Computed values

| crystal | symmetry | case | functional | result | lab value |
|---|---|---|---|---|---|
| Na2WO4 | Fd-3m | +1.6% biaxial strain in the (001) plane | DFT (PBEsol) | volume per atom 13.9 Å³ per atom | unstrained Na2WO4 (Fd-3m): volume = 13.59 Å³/atom (298 K, diffraction) |
| CaMn2F8 | I422 | - | PBE+U | a-axis length 5.406 Å; cell length c 10.76 Å | - |